DFT results

olivine Mg<sub>2</sub>GeO<sub>4</sub> | r²SCAN | mass density 4.054 g/cm³ | average nearest-neighbor distance ⟨d<sub>NN</sub>⟩ 1.844 Å | lattice constant a 10.27 Å | lattice parameter b 6.013 Å | c 4.912 Å | average distance from Ge to its 4 nearest neighbors 1.766 Å; vs experimental value: density = 4.02 g/cm³ (orthorhombic), a = 10.304, b = 6.032, c = 4.913 Å (on the paper's own axes)